First-principles data

HSE06 run on Ti4Al3 (space group P6/mmm) finished: atomic volume = 16.1 Å³ per atom
vdW-DF-C09 run on InC4Se2F2 (space group P-1) (remark: doubtful: it includes the strain energy of another functional's geometry) finished: ΔH_f = -0.17 eV per atom
r2SCAN run on V3Si5C8 (space group P3m1, No. 156) finished: total magnetic moment per atom = 0.18 μB per atom
HSE06 run on silver aluminum gallium sulfide (Ag3AlGa2S6) (space group P31c, No. 159), +0.8% uniaxial strain along [11-20] finished: calculated minimum direct band gap = 2.267 eV
HSE06 run on chromium indium phosphide (Cr6InP) (space group Pm-3, No. 200), on the lattice of Cr6AlP finished: calculated band gap E_g = 0.00 eV
r2SCAN+D3(BJ) run on indium sulfide (InS) (space group P63/mmc, No. 194) finished: atomic volume = 26.5 Å³ per atom [measured: InS (Pnnm): volume = 23.29 Å³/atom (diffraction)]
r2SCAN+rVV10 run on intermetallic Nb3Cr2Mo3 (space group Immm, No. 71), on the lattice of Nb3W2Mo3 finished: mean density of states in a window of roughly ±0.2 eV centred on E_F = 0.558 states/eV per atom
HSE06 run on Nb4CrOsB4 (space group P4/m) finished: ΔH_f = -0.67 eV per atom
AM05 run on intermetallic CrPt2Al (space group P4/mmm, No. 123) finished: mean density of states in a window of roughly ±0.4 eV centred on E_F = 0.461 states/eV per atom, maximum local spin moment = 3.427 μB
r2SCAN+D3(BJ) run on Hg2ZnTe3 (space group I4/mmm) finished: mean density of states in a window of roughly ±0.2 eV centred on E_F = 0.454 states/eV per atom
PBEsol run on barium titanium tin oxide (Ba2TiSnO6) (space group Fm-3m, No. 225) finished: atomic volume = 13.3 Å³ per atom
HSE06 run on Nb7Ge (space group Pm-3) finished: lowest ω_opt(Γ) (< 0 if imaginary) = 120.0 cm^-1
HISS run on chromium oxide (Cr2O3) (space group Immm, No. 71), spins parallel finished: maximum local spin moment = 2.454 μB [measured: Cr2O3 (corundum, R-3c): ordered moment = 2.76 μB (for Cr)]
PBEsol+U run on scandium chromium aluminum oxide (ScCr2AlO6) (space group R3, No. 146) finished: electron band mass = 2.04 m₀
HSE06 run on intermetallic RhNiZnGa (space group F-43m, No. 216) finished: mean density of states in a window of roughly ±0.2 eV centred on E_F = 0.349 states/eV per atom, mean Fermi velocity ⟨v_F⟩ = 6.036 10⁵ m/s
SCAN+rVV10 run on HfPtS2Se2 (space group Cm) (remark: doubtful) finished: hole effective mass (harmonic mean over directions) = 0.608 m₀
r2SCAN run on MgZnS2 (space group Cc) finished: total energy with respect to the Cm-ordered phase = 0.014 meV atom⁻¹
SevenNet-0 (machine-learned potential) run on SrGeCl6 (space group Fm-3m, No. 225) finished: B_0 = 20 GPa
HSEsol run on NbSn2Se2S4 (space group C2/m, No. 12), +1.5% biaxial strain in the (001) plane finished: mean density of states in a window of roughly ±0.2 eV centred on E_F = 0.177 states/eV per atom
r2SCAN run on titanium zirconium carbide (Ti3ZrC3) (space group Cmcm, No. 63) finished: mean density of states in a window of roughly ±0.4 eV centred on E_F = 0.406 states/eV per atom, G_Hill = 137.0 GPa, Young's modulus (Voigt–Reuss–Hill average) = 335.8 GPa, isotropic Poisson ratio (VRH) = 0.225, speed of sound (longitudinal, polycrystalline) = 8.586 km s⁻¹, isotropic aggregate V_S = 5.114 km s⁻¹
WC run on VPO5 (space group P42/mbc, No. 135), -1% uniaxial strain along [001] finished: energy relative to the unstrained structure = 0.638 meV atom⁻¹, uniaxial normal stress (compression negative) = -1.639 GPa
AM05 run on La4AlSbSe2 (space group P2/m, No. 10) finished: mean density of states in a window of roughly ±0.2 eV centred on E_F = 0.494 states/eV per atom
r2SCAN run on intermetallic NbIr2Cu3Al2 (space group P3m1, No. 156) finished: atomic volume = 14.7 Å³ per atom
r2SCAN+D3(BJ) run on InGeS3 (space group P-31m, No. 162) finished: hole effective mass (harmonic mean over directions) = 1.242 m₀, G_Hill = 19.48 GPa, Young's modulus (Voigt–Reuss–Hill average) = 49.22 GPa, C11 = 123.5 GPa, C12 = 38.26 GPa